AlB2-type ScB2 [P6/mmm] by BEEF-vdW, with its ensemble's spread → ΔHf -0.8 eV atom⁻¹; vs observed: formation enthalpy -307 kJ/mol (298 K, solute-solvent drop calorimetry)